Simulation summary

| compound | space group | case | method | remark | result | experiment |
|---|---|---|---|---|---|---|
| alpha-GeTe | R3m | +0.75% biaxial strain in the (0001) plane | PET-OMAD-S (machine-learned potential) | - | energy relative to the unstrained cell 0.668 meV/atom; mean in-plane stress, positive in tension 0.541 GPa | - |
| lanthanum scandate | P3m1, no. 156 | at 1.5 GPa | WC | - | volume 13.4 Å³ per atom | LaScO3 (Pnma) at ambient pressure: volume = 13.31 Å³/atom (diffraction) |
| WSSe | R3m, no. 160 | - | GFN1-xTB (tight binding) | - | volume 17.5 Å³ per atom | - |
| ordered In0.5Ga0.5N | P3m1, no. 156 | - | GFN1-xTB (tight binding) | - | bulk modulus 86 GPa | - |
| beta-germanium nitride | - | biaxially strained by -3.6% in the (0001) plane, cell otherwise fixed | DFT (PBEsol) | - | lowest optical phonon at the zone centre (negative if imaginary) 31.58 cm⁻¹; mean electronic relative permittivity 4.974 | - |
| FeCo3 | Pmmm, no. 47 | uniaxial strain ∥ [010]: -2% | DFT (PBEsol) | - | density of states within about 0.2 eV of the Fermi level 1.021 states/eV per atom; mean Fermi velocity 2.985 10⁵ m/s; spin polarisation near the Fermi level -54.39 %; largest spin moment on one atom 2.441 μB; energy relative to the unstrained cell 1.942 meV/atom; uniaxial stress, positive in tension -2.658 GPa | - |
| Rb2Ni2Ta4O13 | C2/m, no. 12 | - | PBE+U | - | energy of formation -2.81 eV per atom | - |
| TaVN2 | P-6m2, no. 187 | - | PET-OMAD-S (machine-learned potential) | without LO-TO splitting | top optical phonon 637 cm⁻¹ | - |
| ordered W0.5Mo0.5Se2 | - | sheet | Stillinger-Weber (force field) | without LO-TO splitting | top optical phonon 392 cm⁻¹ | - |
| Fe13Mn3 | P4/mmm, no. 123 | - | MEAM (force field) | without LO-TO splitting | top optical phonon 281 cm⁻¹ | - |
| AgCrO2 | C2/m | -2% biaxial strain in the (100) plane | MACE-MPA-0 (machine-learned potential) | - | volume 12.4 Å³ per atom | unstrained AgCrO2 (R-3m): volume = 11.90 Å³/atom (diffraction) |
| MnHg2S3 | I-4m2 | +0.5% biaxial strain in the (100) plane | DFT (PBE) | - | theoretical band gap 0.34 eV | - |
| ordered GeS1.75Se0.25 | P3m1, no. 156 | biaxially strained by +1% in the (0001) plane | MACE-MPA-0+D3(BJ) (machine-learned potential) | - | volume 20.5 Å³ per atom | - |
| ordered AlSe0.75S0.25 | P3m1, no. 156 | biaxially strained by -3% in the (0001) plane | PBE+D3(BJ) | without LO-TO splitting | top optical phonon 488 cm⁻¹ | - |
| ordered PbZr0.5Ti0.5O3 | P4/mmm, no. 123 | at 7.5 GPa | DFT (PBE) | - | theoretical smallest direct gap 2.307 eV | - |
| Ca2NH | P-3m1 | - | DFT-LDA | - | energy of formation -1.17 eV per atom | - |
| layered LiTiO2 | R-3m | +1.6% uniaxial strain along [1-100] | DFT (PBEsol) | - | density of states at the Fermi level 0.398 states/eV per atom; mean Fermi velocity 4.299 10⁵ m/s; energy relative to the unstrained cell 1.966 meV/atom; uniaxial stress, positive in tension 4.553 GPa | - |
| NaCO2 | P21/c, no. 14 | - | DFT-LDA | doubtful | hole mass (harmonic mean over directions) 5.482 m_e | - |
| gallium phosphide | P63mc, no. 186 | keeping the GaAs lattice | DFT (PBE) | - | mean distance to the nearest neighbour 2.485 Å; mean distance from the P site to its 4 nearest neighbours 2.490 Å | - |
| Y9Sc2InN12 | C2/m, no. 12 | - | RPBE | - | theoretical band gap 0.52 eV | - |
| scandium niobate | P-4m2, no. 115 | - | DFT (PBE) | doubtful | mean electron mass 0.64 electron masses | - |
| V2CoBC | Pnnm, no. 58 | - | DFT (PBE) | - | lattice constant a 6.960 Å; lattice constant b 8.745 Å; lattice constant c 3.017 Å | - |
| CsCl-type thallium(I) bromide | - | - | PBE0 | - | theoretical band gap 3.30 eV | band gap = 2.8 eV |
| GeSi4C5 | P3m1 | -0.5% biaxial strain in the (0001) plane | TPSS | - | theoretical band gap 1.28 eV | - |